DFT results

ordered K₀.₅Na₀.₅TaO₃ (space group Fm3̄m); HSE; calculated band gap 3.66 eV
Ba2In2O5 (space group Pbam); PET-MAD corrected by r2SCAN+U, by classical dynamics; activation energy of O's diffusion with 2% of its sites empty, in dynamics under a potential corrected by DFT 0.92 eV; log10 of O's tracer diffusion coefficient (or its upper limit) at 1200 K with 2% of its sites empty, in dynamics under a potential corrected by DFT -6.40 cm²/s; log ionic conductivity of O (or its upper limit) at 1200 K with 2% of its sites empty -0.88 log₁₀ of S/cm
MnAl7Nb8O31F (space group P1); r²SCAN; volume 12.0 Å³/atom
Cs₄La₃YSe₈ (cesium lanthanum yttrium selenide) (space group R3̄m); r²SCAN; energy of formation -2.07 eV/atom
Ce₁₅BiO₃₂ (cerium bismuth oxide) (space group Im3̄m); r²SCAN; shear modulus 75 GPa; Young's modulus 200 GPa
Ag₆HgAl₆O₁₃ (silver mercury aluminum oxide) (space group P1̄); r²SCAN; density 6.83 g/cm³; energy above competing phases 50 meV/atom; cohesive energy 4.92 eV/atom
Mg₃V₃O₈ (magnesium vanadium oxide) (space group R3̄m); r²SCAN; largest atomic moment 1.24 μB; magnetisation 0.00 T; lead of parallel spins over the best other order -14 meV per magnetic atom
Y₃Ni₂RhSb₃ (yttrium nickel rhodium antimonide) (space group I4̄m2); r²SCAN; bulk modulus 100 GPa
AuCaCoPt₄Sn (space group P4/mmm); r²SCAN; energy of formation -0.45 eV/atom
NbIn₃₂Sn₁₆Te₁₅ (niobium indium tin telluride) (space group P4̄), (102) surface; r2SCAN+rVV10 (remark: perhaps lowered by a distortion); surface energy 0.48 J/m2
Zr₁₁N₁₂ (zirconium nitride) (space group P3̄m1); r²SCAN; mean surface energy of the equilibrium shape 0.80 J/m²; share of the equilibrium shape on its main form of face 71 %; flatness of the equilibrium shape 4.8; elongation of the equilibrium shape 1; formation energy of a 5 nm particle -1.736 eV per atom
Ca3Pd2C12 (space group P6/mmm); r²SCAN; energy of formation -0.18 eV/atom
Zr₄Al₄C₇ (zirconium aluminum carbide) (space group P3̄m1); r²SCAN; shear modulus 148 GPa; Young's modulus 357 GPa
NiPtAl2 (space group Fm-3m), (110) surface, no spin; r2SCAN+rVV10; surface energy 1.66 J/m2
CsGdLuO₄Rb (space group Pmma), (100) surface; r2SCAN+rVV10 (remark: may be polar); surface energy 1.92 J/m2
InAl3Sb3As (space group Pmc21); r²SCAN; volume 28.9 Å³/atom
cubic antiperovskite BiCa₃N, (211) surface; r²SCAN; surface energy 1.02 J/m2
Sc-Pd-Sn compound Sc₆Pd₁₆Sn₇ (space group Fm3̄m); r²SCAN; volume 18.3 Å³/atom
ThHf2O6 (space group P21/c); r²SCAN; volume 12.8 Å³/atom
Fe₃Se₄ (iron selenide) (space group Fd3̄m); r²SCAN; volume 20.2 Å³/atom; vs observed: Fe3Se4 (C2/m): volume = 17.70 Å³/atom (diffraction)
NbV₂O₆ (niobium vanadium oxide) (space group P4₂/mnm); r²SCAN; shear modulus 109 GPa; Young's modulus 283 GPa
AcNbO₄ (actinium niobium oxide) (space group I4₁/a), (112) surface; r²SCAN; surface energy 0.97 J/m2
AlBe₁₀Cl₃F₂₀ (space group C2); HSE; calculated band gap 6.99 eV
AlRaSbTe₂Zn (space group P222₁); r2SCAN+D4; density 5.92 g/cm³; energy above competing phases 83 meV/atom